LDA predicts that a nanosheet of ordered MoSe0.5S1.5 (-1.6% biaxial strain in its plane) (remark: without LO-TO splitting) has a highest-frequency Γ mode without LO–TO splitting of 468 cm-1.
rSCAN gives ordered Ta0.6Nb0.4N (Amm2) a density of states within about 0.2 eV of the Fermi energy of 0.037 states/eV per atom.
PBEsol predicts that ordered CsGeCl1.5Br1.5 (Cm) (+2.4% biaxial strain in the (001) plane) has a CBM effective mass of 0.12 m_0.
PBE gives InScCdO4 (R3m) an a of 3.488 Å, a cell parameter along the c axis of 28.19 Å, a mass density of 5.636 g/cc, an average nearest-neighbor distance ⟨dNN⟩ of 2.132 Å, a shortest Cd–X distance (X in the first shell) of 2.196 Å and a distance from Cd to its farthest first-shell neighbor of 2.203 Å.
PBE+D3(BJ) gives TiW3S6Se2 (Imm2) an E_f of -0.9 eV/atom.
PBE gives Mo3NbC2N2 (Pmm2) (remark: doubtful: it includes the strain energy of another functional's geometry) an E_f of -0.5 eV/atom.
MS2 predicts that WMoSe2Te2 (P3m1) (+1% biaxial strain in the (0001) plane) has a hole effective mass (harmonic mean over directions) of 1.011 m_0.
PW91 gives NbBiLi2O6 (R-3) (+1% biaxial strain in the (0001) plane) a hole effective mass (harmonic mean over directions) of 2.160 m_0, an energy relative to the unstrained structure of 1.181 meV/atom and an average in-plane normal stress (+ tensile, − compressive) of 1.846 GPa.
r2SCAN0 predicts that Hf2ZrTiO8 (C2/m) has a calculated bandgap energy of 5.1 eV.
GW (G0W0@PBE) gives PbRbI2Br (P4/mmm) (at 1.5 GPa) a calculated bandgap energy of 1.8 eV.
PBE+D3(BJ) predicts that Cu7InO4 (C2/m) (remark: doubtful: it includes the strain energy of another functional's geometry) has an E_f of -0.3 eV/atom.
PET-OMat-S (machine-learned potential) gives SnCdRb2Br6 (P4/mmm) (remark: without LO-TO splitting) a highest-frequency Γ mode without LO–TO splitting of 143 cm-1.
PBEsol gives SnNb2Ba3O9 (P4/mmm) a mass density of 6.939 g/cc, an average nearest-neighbor distance ⟨dNN⟩ of 2.208 Å, an a of 4.084 Å, a cell parameter along the c axis of 12.35 Å and an average distance from the Nb site to its 6 nearest neighbors of 2.041 Å.
PBEsol predicts that cubic GaMo4Se8 has an average volume per atom of 20 Å^3/atom. Experiment gives it a volume of 20.42 Å³/atom (300 K, diffraction).
PW91 predicts that NbVO4 (P21/c) (no spin) has a density of states within about 0.4 eV of the Fermi energy of 0.751 states/eV per atom.
GW (G0W0@PBEsol) gives AlBAs2 (R3m) a calculated bandgap energy of 1.0 eV.